At the PET-MAD-S 1.6 (machine-learned potential) level, alpha-B (R3̄m) (ε_biax = -1.6% in the (101̄0) plane) shows an elastic strain energy of 5.785 meV/atom and a ⟨σ∥⟩ (tension positive) of -8.198 GPa.
According to LAK, HfZrC2 (P4/mmm) has a N(E) within ~0.4 eV of EF of 0.123 states/eV per atom.
According to optB86b-vdW, a two-dimensional crystal of tin telluride SnTe (remark: doubtful) has an electron band mass of 0.09 m₀.
According to r2SCAN, the hafnium titanium oxide HfTiO₄ (P4̄m2) has an atomic volume of 10.4 Å3/atom.
At the PBE level, the barium strontium titanium oxide Ba₂SrTi₃O₉ (Cmmm) (remark: doubtful: it includes the strain energy of another functional's geometry) shows an E_form of -3.08 eV atom⁻¹.
According to PET-OMat-S (machine-learned potential), Hf₃Zr intermetallic (Pmm2) (ε_biax = -2.4% in the (010) plane) (remark: without LO-TO splitting) has a highest optical phonon frequency at Γ of 154 cm-1.
At the LDA level, the tantalum vanadium oxide TaVO₄ (P4̄2₁m) (AFM, alternating (100) planes) (remark: doubtful: it includes the strain energy of another functional's geometry) shows a ΔE with respect to the FM-initialized state of 171.2 meV per V atom.
At the mBJ level, the scandium tantalum niobium oxide Sc₂TaNbO₈ (P2) (strained +2.25% in shear between [010] and [100]) (remark: doubtful) shows a directional harmonic mean hole mass ⟨1/mh*⟩⁻¹ of 3.229 m₀.
According to SevenNet-l3i5 (machine-learned potential), the thallium ruthenium fluoride Tl₃RuF₆ (Fm3̄m) has an E_form of -1.74 eV atom⁻¹.
At the PBEsol level, RuCo intermetallic (C2/m) shows a magnetic moment per atom of 0.48 Bohr magnetons per atom.
According to SCAN, CeCo₂GeSi (I4mm) has a N(E) within ~0.2 eV of EF of 0.923 states/eV per atom, a spin polarisation near the Fermi level of 21.69 % and a largest on-site spin moment of 0.739 μB.
At the MEAM (force field) level, NiCu₃ intermetallic (Pmmm) shows an atomic volume of 11.6 Å3/atom.
According to AM05, the lead vanadium germanide PbV₃Ge₄ (Amm2) has a magnetic moment per atom of 0.13 Bohr magnetons per atom.
At the PBEsol level, the ruthenium cobalt nickel silicide RuCo₂NiSi₈ (Cmmm) shows an a-axis length of 7.594 angstrom, a cell length b of 10.99 angstrom, a unit-cell edge length c of 3.785 angstrom, a density of 5.283 g/cm³, a nearest-neighbor distance averaged over all atoms of 2.312 angstrom and a distance from silicon to the closest atom in its first coordination shell of 2.281 angstrom.
At the PET-MAD-S 1.6+D3(BJ) (machine-learned potential) level, the yttrium indium nitride Y₂InN₃ (P3̄m1) (5 GPa) shows an atomic volume of 13.4 Å3/atom.
At the LDA+U level, AgSbTi₂O₆ (R3) (remark: doubtful: it relaxed to a cell whose proportions differ from the given one's by over 8%) shows an atomic volume of 12.4 Å3/atom.
At the r2SCAN level, the ruthenium cobalt boride RuCoB₂ (I4̄m2) (keeping the FeCoB₂ lattice) shows a N(E) within ~0.2 eV of EF of 0.532 states/eV per atom.
At the MS2 level, the scandium thallium phosphide Sc₂TlP₃ (P6̄m2) shows a N(E) within ~0.2 eV of EF of 0.274 states/eV per atom.
At the PET-OMAD-S (machine-learned potential) level, the strontium titanium silicide SrTiSi₂ (Pmc2₁) shows a softest optical mode frequency at q = 0 (negative if unstable) of 114.8 cm-1.
At the PBEsol level, the zirconium vanadium ruthenium silicide Zr₂VRu₃Si₃ (Amm2) (uniaxial strain ε = +3% along [001]) shows an atomic volume of 15.0 Å3/atom.
According to mBJ, LuAlSi₂O₇ (C2/c) has a calculated E_gap of 6.21 eV.
At the PBE0+D4 level, CdZnSeS (Pmm2) (-3% (001) biaxial strain, out-of-plane dimension fixed) shows a calculated E_gap of 2.70 eV. As measured, Cd0.5Zn0.5S0.5Se0.5 (wurtzite, P63mc) has a band gap of 2.43 eV (film, 300 K, optical transmission).
At the HSE06 level, 4H-SiC (4 GPa) shows a calculated smallest direct gap of 4.437 eV. Measurements on SiC (cubic, F-43m) at ambient pressure find a smallest direct gap of 6.0 eV (300 K).
At the rev-vdW-DF2 level, SnGeO₂ (P4/nmm) (uniaxial strain ε = +3% along [110]) shows an elastic strain energy of 7.954 meV/atom and a uniaxial stress (tension positive) of 5.400 GPa.